Calculated properties

Li-Zn compound LiZn₁₃ [Fm3̄c]; DFT (r2SCAN); volume per atom 15.5 A^3/atom
mercury chromium oxide (Hg₃CrO₅) [Pca2₁]; r2SCAN+U; volume per atom 15.8 A^3/atom
RbCs₂As₂Cl₉ [P3̄m1]; r2SCAN+rVV10; volume per atom 28.9 A^3/atom
cesium promethium dysprosium selenide (Cs₃Pm₂DySe₆) [C2/m]; r2SCAN+rVV10; volume per atom 33.0 A^3/atom
rubidium indium iodide (Rb₂InI₃) [C2/m]; r2SCAN+rVV10; volume per atom 46.2 A^3/atom
hafnium copper arsenide (Hf₂CuAs₃) [P4̄m2]; DFT (r2SCAN); volume per atom 18.0 A^3/atom
Ce3Cu4As4O2 [I4/mmm]; DFT (r2SCAN); volume per atom 17.2 A^3/atom
Ca-Hf-Ti-Ir compound CaHfTiIr₂ [I4̄m2]; DFT (r2SCAN); volume per atom 20.7 A^3/atom
Cu₃GeO₄ [Cm]; DFT (r2SCAN); volume per atom 11.6 A^3/atom
Nb-Co compound NbCo [Cmcm]; DFT (r2SCAN); volume per atom 14.4 A^3/atom
Hf-Ni-Rh-Zn compound HfNiRhZn [F4̄3m]; DFT (r2SCAN); volume per atom 14.5 A^3/atom
La-Ir compound La₂Ir₇ [R3̄m]; DFT (r2SCAN); volume per atom 18.3 A^3/atom
lanthanum iridium tin phosphide (LaIr₂SnP) [P4/nmm]; DFT (r2SCAN); volume per atom 19.7 A^3/atom
silver niobium tungsten oxide (AgNbWO₆) [P3̄1c]; DFT (r2SCAN); volume per atom 13.2 A^3/atom
Pd5BiSb [P4/mmm]; DFT (r2SCAN); volume per atom 18.1 A^3/atom
Ti2Nb10InSn3 [Pmmm]; DFT (r2SCAN); volume per atom 18.6 A^3/atom
RbH₅P₂O₈ [C2/c]; DFT (r2SCAN); volume per atom 11.7 A^3/atom
NaTl2YBr6 [P21/c]; r2SCAN+rVV10; volume per atom 32.1 A^3/atom
C7H4N3OTl [P21/c]; r2SCAN+rVV10; volume per atom 12.0 A^3/atom
palladium gold fluoride (PdAuF₅) [C2/c]; DFT (r2SCAN); volume per atom 15.7 A^3/atom
CaRhIrP2 [C2/m]; DFT (r2SCAN); volume per atom 17.7 A^3/atom
iron aluminum hydride (Fe₇Al₃H₂) [Cmmm]; DFT (r2SCAN); volume per atom 10.6 A^3/atom
ReCO4N3H6 [P-1]; r2SCAN+rVV10; volume per atom 9.9 A^3/atom; vs experiment: volume = 10.30 Å³/atom (100 K, diffraction)
ScCrV2O6 [P1]; r2SCAN+U; volume per atom 10.4 A^3/atom